Computed values

Compound & Symmetry & System & Method & Remark & Volume per atom [A^3/atom] & experiment \\
\hline
KLiInAs & R3m & - & mBEEF & - & 27.9 & - \\
Pt5Ag & P4/mmm & +0.8% biaxial strain in the (100) plane & HSE & - & 15.6 & - \\
Ge2Bi2Te5 & P1 & P1-type order, 56% pairs of dissimilar atoms & r²SCAN & - & 33.6 & - \\
RuGaCl6 & R-3 & +1.5% biaxial strain parallel to (0001) & r²SCAN & - & 21.3 & - \\
Mn7Fe & Fm-3m & - & MACE-MPA-0 (machine-learned potential) & - & 11.1 & - \\
MgAlInSnO6 & R3 & - & r²SCAN+rVV10 & - & 10.8 & - \\
Ag2InSeS2 & Cc & - & r²SCAN & - & 24.9 & - \\
Ti4InP3 & P63/mmc & - & GGA-PBEsol & - & 16.4 & - \\
Sr2Pd2Al & Fdd2 & - & GGA-PBEsol & - & 24.0 & volume 24.52 Å³/atom (293 K, diffraction) \\
ordered LuTe0.5S0.5 & R-3m & - & HSE & - & 23.3 & - \\
ZrHf2S & Cmcm & - & vdW-DF-cx & - & 18.7 & - \\
Sc5InN6 & P2/m & - & GGA-PBEsol & - & 11.4 & - \\
Ru2NiRhAl2 & P4mm & at 5 GPa & r²SCAN & - & 12.7 & - \\
C6Cl4S4 & P21/c & -1.2% uniaxial deformation along [001] & SevenNet-l3i5+D3(BJ) (machine-learned potential) & doubtful: it relaxed to a cell whose proportions differ from the given one's by over 8% & 19.4 & - \\
Cs2ZnCl3F2 & Amm2 & +0.5% uniaxial deformation along [010] & PET-OMAD-S (machine-learned potential) & - & 26.6 & - \\
K3AuSn4 & Pmmn & 2 GPa & GGA-PBEsol & - & 31.9 & - \\